According to PET-OMat-S (machine-learned potential), a 2D form of FeSe has a minimum optical phonon frequency ω_min at the Γ point (imaginary modes negative) of 130.7 cm-1. At the DFT-PBEsol level, Sr2TiSnO6 (P4/mmm) (+4.5% shear deformation between [110] and [001]) shows an elastic strain energy of 8.040 meV/atom and a shear stress of 4.507 GPa. At the DFT-PBEsol level, ordered In0.5Al0.5Sb (P3m1) (uniaxial strain ε = +0.75% along [11-20]) shows a V/N of 32.0 A^3/atom. At the DFT-r2SCAN level, GdLuO3 (P3m1) shows a m_h* (harmonic average over directions) of 0.904 m_e and a largest local magnetic moment (spin contribution) of 6.749 Bohr magnetons. According to DFT-PBE, ordered AlAs0.5Sb0.5 (R3m) (+3.6% shear deformation between [0001] and [1-100]) has an elastic strain energy of 3.113 meV/atom and a shear stress of 1.024 GPa. According to HSE03, a 2D form of PdTa2S5 (lattice parameters set to PdTa2Se5 values) has a theoretical band gap of 0.70 eV. At the optB88-vdW level, Ta3AlC2 MAX phase (remark: doubtful: it includes the strain energy of another functional's geometry) shows a formation energy from the elements of -0.66 eV/atom. According to DFT-PBEsol, CoAgAl2 (P3m1) (on the lattice of CoCuAl2) has a net magnetic moment μ of 0.27 μ_B/atom. Experimentally, unstrained K2SiF6 (Fm-3m) has a volume of 14.99 Å³/atom (diffraction). At the DFT-PBE level, hieratite (K2SiF6) (uniaxial strain ε = -1.6% along [001]) shows a V/N of 15.6 A^3/atom. According to PBE+U, KFeGeO4 (P31c) has a formation energy from the elements of -2.01 eV/atom. Measurements on SrCl2 (Fm-3m) find a volume of 28.23 Å³/atom (diffraction). At the SCAN level, SrCl2 (Pnnm) shows a V/N of 33.2 A^3/atom. At the PET-OMat-S (machine-learned potential) level, MgGeN2 (P3m1) (8 GPa) shows a V/N of 11.7 A^3/atom. At the DFT-PBEsol level, Y4SiO8 (C2/m) (1.5 GPa) (remark: doubtful) shows a m_h* (harmonic average over directions) of 3.584 m_e. According to DFT-PBE, HfMoTiN3 (Imm2) (biaxially strained by +3% in the (001) plane, cell otherwise fixed) has an average nearest-neighbor distance of 2.192 Å, a shortest Mo nearest-neighbour distance of 2.186 Å and a d_max from Mo to its first coordination shell of 2.365 Å. According to DFT (LDA), ordered Ge0.25Si0.75O2 (Cmmm) (biaxially strained by +1.6% in the (001) plane, cell otherwise fixed) has a m_e* of 0.45 m_e. At the DFT (LDA) level, ZnSCl (P2_1/m) shows a V/N of 18.1 A^3/atom. According to DFT-PBEsol, InBNP (P3m1) (at 8 GPa) has an a-axis lattice constant of 3.273 Å, a unit-cell parameter c of 5.604 Å, a mass density of 5.448 g/cc, an average nearest-neighbor distance of 1.791 Å, a shortest N nearest-neighbour distance of 1.522 Å and a d_max from N to its first coordination shell of 1.522 Å. According to MACE-MPA-0 (machine-learned potential), Pb2SnHgTe4 (Imm2) has a highest phonon frequency at q = 0 for the cell used in the calculation of 102.3 cm-1 and a relative energy E_rel (reference: P4mm ordering) of 0.398 meV/atom. According to vdW-DF-cx, InGa3Te2Se2 (P3m1) (-2.4% (0001) biaxial strain) has a V/N of 27.9 A^3/atom. At the DFT-r2SCAN level, In3Sb (Pmm2) shows a N(E) within ~0.2 eV of E_F of 0.462 states/eV per atom and an average electron speed at the Fermi level of 8.878 10⁵ m/s. At the PBE+D3(BJ) level, BiSbTe3 (R3m) (uniaxial strain ε = -1.5% along [11-20]) shows a V/N of 32.3 A^3/atom. According to DFT-PBEsol, In4Sb3I3 (P2/m) (biaxially strained by -2.25% in the (001) plane, cell otherwise fixed) has an average nearest-neighbor distance of 2.905 Å, a shortest I nearest-neighbour distance of 2.891 Å and a d_max from I to its first coordination shell of 3.183 Å. According to DFT-r2SCAN, SrZrNi4P4 (C2/m) (-1.5% biaxial strain in the (100) plane, other dimensions held) has a theoretical band gap of 0.00 eV. According to DFT-PBEsol, a sheet of Hf3ZrSe8 (+6% uniaxial strain along a shortest lattice vector) has an electron affinity of 5.05 eV. At the DFT-PBE level, MgCd3Zn4O8 (P3m1) shows a formation energy from the elements of -1.38 eV/atom. According to PET-OMat-S (machine-learned potential), Nb2Si4C5 (R-3m) (remark: doubtful: it includes the strain energy of another functional's geometry) has a formation energy from the elements of -0.04 eV/atom. Experimentally, AlAs (F-43m) has a longitudinal speed of sound of 5.7 km/s (approximate, derived from GaAs/AlAs superlattice line frequencies with elastic model, along growth axis, Raman folded acoustic phonons). Experimentally, AlAs (sphalerite, F-43m) has a microindentation hardness of 5 GPa (50 g load). Experimentally, AlAs (zincblende, F-43m) has a Poisson's ratio of 0.3. At the DFT-PBE level, wurtzite AlAs (P63mc) shows a C33 of 141.6 GPa, a C44 of 32.45 GPa, a Hill-averaged Poisson ratio of 0.254, a Vickers hardness H_V from an empirical formula of 5.932 GPa, a polycrystalline longitudinal sound velocity of 5.763 km s⁻¹ and a transverse wave speed c_T in a polycrystalline solid of 3.310 km s⁻¹. According to DFT-PBE, Ag6AsPO8 (P23) (at 8 GPa) (remark: doubtful) has a N(E) within ~0.4 eV of E_F of 0.075 states/eV per atom. In the lab, HfO2 (P21/c) shows a volume of 11.53 Å³/atom (diffraction). At the PET-OMAD-S (machine-learned potential) level, rutile HfO2 shows a V/N of 12.4 A^3/atom. According to DFT-PBE, NaCu7O4 (C2/m) (remark: doubtful) has a cell angle beta (conventional cell) of 94.83 degrees and a Na-site bond length averaged over the 2 nearest neighbours of 2.205 Å. Experimentally, unstrained SrTiO3 (Pm-3m) has a band gap of 3.2 eV (bulk). According to PBE0, cubic SrTiO3 (biaxially strained by +2% in the (110) plane, cell otherwise fixed) has a theoretical band gap of 3.82 eV. At the rSCAN level, ordered Ta0.5Nb0.5N (C2/m) (1.5 GPa) shows a N(E) within ~0.2 eV of E_F of 0.300 states/eV per atom.